Ni2AlGa (space group P4/mmm); r²SCAN; ρ: 7.521 g cm⁻³; average nearest-neighbor distance: 2.486 Å; lattice parameter a: 4.020 Å; cell parameter along the c axis: 2.925 Å; average nearest-neighbor distance at the 8-coordinate Ni site: 2.486 Å
ScW2B4 (space group Immm); PBEsol; lowest optical-branch frequency at the BZ center (negative for an imaginary mode): 156.4 cm-1; electron-phonon coupling constant λ: 0.368; mean free path of electrons at 300 K: 11.11 nm
SnSi3 (space group Cmcm); PBEsol; volume: 23.1 Å3/atom
Ag4Hg (space group Immm); PBEsol; E_f: 0.00 eV per atom
VCoGe (space group P6_3/mmc), biaxially strained by -2.4% in the (0001) plane, cell otherwise fixed; rSCAN (remark: doubtful: the average over energy may be far from the value at the Fermi level itself, and can even change the other way); density of states N(E) averaged over approximately E_F ± 0.2 eV: 0.933 states/eV per atom
4H-SiC, under 7.5 GPa pressure; Tersoff (force field); volume: 10.0 Å3/atom [experiment: SiC (51-layer polytype, R3m) at ambient pressure: volume = 10.34 Å³/atom (diffraction)]
GaSb (space group P42/mnm); LDA (remark: without LO-TO splitting); highest Γ-point phonon frequency: 240 cm-1 [experiment: GaSb (zinc blende, F-43m): highest zone-centre phonon = 225.6 cm⁻¹ (Raman scattering)]
Ba3ZnO (space group Pm-3m); LDA; calculated E_gap: 0.00 eV
AgBa2TlI6 (space group R3), at the lattice parameters of KBa2TlI6; HSE06; calculated minimum direct band gap: 4.177 eV
ZrPt2 (space group Immm); TM; volume: 17.2 Å3/atom
Ga4NSbPAs (space group I-4); PBEsol; volume: 19.8 Å3/atom
LaZr2Ir2 (space group I4/mmm), under 1 GPa pressure; PET-MAD-S 1.6 (machine-learned potential) (remark: without LO-TO splitting); highest Γ-point phonon frequency: 224 cm-1
SnGe3Si6 (space group I-4m2), -3% uniaxial strain along [110]; PBE0; volume: 21.8 Å3/atom
Rb4Sn3GeSb2Bi2 (space group Cm); r²SCAN; shear sound speed (polycrystalline): 1.640 km/s; Debye characteristic temperature from elastic data: 160.0 K
ZnHgS2 (space group Pmn2_1); M06-2X; calculated minimum direct band gap: 3.934 eV
Pd4AgAl5 (space group P4/mmm); r2SCAN+rVV10; volume: 14.4 Å3/atom
Pt3SeS3Te2 (space group P3m1); HSE06+D3(BJ); density of states N(E) averaged over approximately E_F ± 0.2 eV: 0.265 states/eV per atom
Hg3MgZn3Se7 (space group P1); HSE06; mean separation ⟨d⟩ between magnesium and its 4 closest neighbors: 2.576 Å
ScPd2Ga (space group P4/mmm); SCAN; density of states N(E) averaged over approximately E_F ± 0.2 eV: 0.459 states/eV per atom; mean Fermi speed: 5.643 10⁵ m/s
SiSn (space group P3m1); SevenNet-0 (machine-learned potential); volume: 27.2 Å3/atom
VMoSi4C6 (space group P3m1); HSE06; second-order elastic constant C33: 482.0 GPa; second-order elastic constant C44: 101.3 GPa; Hill-averaged Poisson ratio: 0.247; longitudinal sound velocity v_l (polycrystalline): 9.930 km/s; shear sound speed (polycrystalline): 5.753 km/s; Debye characteristic temperature from elastic data: 858.9 K
LaNi2B2 (space group C2/c); MACE-MPA-0 (machine-learned potential); lowest optical-branch frequency at the BZ center (negative for an imaginary mode): 91.45 cm-1
NaLi2AsBr6 (space group R-3); PBEsol; Debye characteristic temperature from elastic data: 171.5 K
KIrS2 (space group P-3m1); PBEsol; hole effective mass m_h* harmonically averaged over directions: 0.910 m_e; shear modulus (VRH average): 41.66 GPa; isotropic Young's modulus in the Voigt–Reuss–Hill (VRH) scheme: 106.1 GPa; second-order elastic constant C11: 165.6 GPa; second-order elastic constant C12: 59.24 GPa